Simulation summary

| Formula | Space group | System | Theory | Heat of formation [eV/atom] | measured |
|---|---|---|---|---|---|
| LiNbWO4 | Pmm2, orthorhombic | - | r2SCAN+U | -2.4 | - |
| Si2H2BrCl | Pm, monoclinic | - | optB86b-vdW | -0.4 | - |
| LuOCl | R-3m | - | r2SCAN+rVV10 | -3.5 | formation enthalpy -987.3 kJ/mol (solution calorimetry in 1.000 N HCl) |
| BiGeTe3 | R3m, rhombohedral | no spin | optB86b-vdW | -0.1 | - |
| HfPt2 | I4/mmm, tetragonal | - | r2SCAN meta-GGA | -1.1 | - |
| Lu2O2ICl | P4mm, tetragonal | - | rev-vdW-DF2 | -2.9 | - |
| Ta2FeH2 | I4/mmm, tetragonal | - | r2SCAN meta-GGA | -0.1 | - |
| Hg2GeS4 | Pmn21, orthorhombic | - | r2SCAN meta-GGA | -0.3 | - |